Al3MgSr2 [Cm, No. 8] | GGA-PBEsol | mean atomic volume 26 Å³ per atom; vs experiment: Al3MgSr2 (P63/mmc): volume = 29.69 Å³/atom (293 K, diffraction)
RaAs2O6 [P-31m, No. 162], +1.6% uniaxial strain along [1-100] | HSE06+BSE | EB of the lowest-lying direct exciton 0.716 eV | refractive index at 589 nm including excitonic effects 1.945
WMoBaO6 [P-31c, No. 163] | GGA-PBEsol | E_form -2.3 eV atom⁻¹
WSe2 [P-6m2], at 0.5 GPa | rev-vdW-DF2 | CBM effective mass 0.49 m₀
zinc blende SiGe, -3.6% uniaxial strain along [001] | HSE | mean atomic volume 21 Å³ per atom
Al2AgNi [Fm-3m, No. 225] | HSE (remark: without LO-TO splitting) | top zone-centre optical mode 275 1/cm
WV2TaTe8 [Imm2, No. 44] | rVV10 | mean atomic volume 27 Å³ per atom
tetradymite (Bi2Te2S) [R-3m] | BEEF-vdW | mean atomic volume 34 Å³ per atom; vs experiment: volume = 32.48 Å³/atom (diffraction)
Al5Co4Ti [P4/mmm, No. 123] | LDA (remark: doubtful: it includes the strain energy of another functional's geometry) | E_form -0.6 eV atom⁻¹
Ni2CrAlC [P4/mmm, No. 123] | HSE | magnetic moment per atom 0.3 Bohr magnetons per atom
Pt2CaSrO6 [C2/m, No. 12] | GGA-PBEsol | CBM effective mass 1.12 m₀
Ta4Ru3 [P6/mmm] | r²SCAN | mean atomic volume 16 Å³ per atom
C30H12O4 [P-1, No. 2], at 4 GPa | r2SCAN+D3(BJ) | mean atomic volume 8 Å³ per atom; vs experiment: C30H12O4 (P-1) at ambient pressure: volume = 9.88 Å³/atom (298 K, diffraction)
Cu6SnGe [P4/mmm] | GGA-PBEsol (remark: without LO-TO splitting) | top zone-centre optical mode 217 1/cm
C2H9N4O4P [Cc, No. 9] | r2SCAN+D4 (remark: doubtful) | directionally averaged hole effective mass (harmonic mean) 5.347 m₀
Ga3InP2Sb2 [I-4m2, No. 119] | PET-OMat-S (machine-learned potential) | K0 52 GPa
C8H16N2O8S2 [P-1, No. 2], at 1.5 GPa | r2SCAN+D3(BJ) | mean atomic volume 8 Å³ per atom; vs experiment: C8H16N2O8S2 (P-1) at ambient pressure: volume = 9.32 Å³/atom (295 K, diffraction)
SnAgNi2 [Amm2, No. 38] | SevenNet-0 (machine-learned potential) (remark: doubtful: it relaxed to a cell whose proportions differ from the given one's by over 8%) | E_form 0.0 eV atom⁻¹
Ti2Hf4SiGe3 [Amm2, No. 38], -2.4% uniaxial strain along [100] | r²SCAN | DOS near EF (about ±0.2 eV) 0.712 states/eV per atom | strain energy per atom 5.937 meV atom⁻¹ | σ (uniaxial, tension positive) -4.387 GPa
SnAsO4 [I-4m2, No. 119] | optB88-vdW | DOS near EF (about ±0.2 eV) 0.170 states/eV per atom
silica [P6222, No. 180], -1.6% uniaxial strain along [0001] | PET-OMat-S+D3(BJ) (machine-learned potential) | mean atomic volume 14 Å³ per atom; vs experiment: unstrained SiO2 (P6222): volume = 13.23 Å³/atom (diffraction)
Pd3CoMn2 [Cmmm, No. 65], on the lattice of Mn2CoNi3 | GGA-PBEsol | mean distance to the closest neighbouring atom 2.461 Å | ⟨dNN⟩ (Pd site, 12-fold coordination) 2.483 Å
ReKF6 [Fm-3m, No. 225], +3% uniaxial strain along [110] | r²SCAN | degree of spin polarisation around EF 100 % | highest spin moment of any atom 1.687 μB | strain energy per atom 0.160 meV atom⁻¹ | σ (uniaxial, tension positive) 0.106 GPa
Al3Co4Ge [P4/mmm, No. 123], at 10 GPa | HSEsol | DOS near EF (about ±0.2 eV) 0.121 states/eV per atom | degree of spin polarisation around EF 15.50 % | highest spin moment of any atom 0.973 μB